compound; space group; case; functional; remark; result; experiment
rock-salt CsCl; Fm-3m; -; PBE+D3(BJ); -; formation energy -2.37 eV/atom; CsCl (Pm-3m): formation enthalpy = -443.1 kJ/mol, or -2.296 eV/atom (298.15 K, evaluated thermochemical data)
Cs2MnFeS4; Imm2; -; GGA-PBE; not the ground state; "lattice constant a 7.203 Å; lattice constant b 12.15 Å; lattice constant c 5.447 Å; density 3.517 g/cm³; mean distance to the nearest neighbour 2.506 Å; shortest distance from Fe to its first shell of neighbours 2.212 Å"; -
Au7Cu; C2/m; +2% biaxial strain in the (100) plane; LDA; -; computed band gap 0.00 eV; -
BiLi6CsO6; R-3m; -; GGA-PBEsol; -; hole mass (harmonic mean over directions) 1.663 m_e; -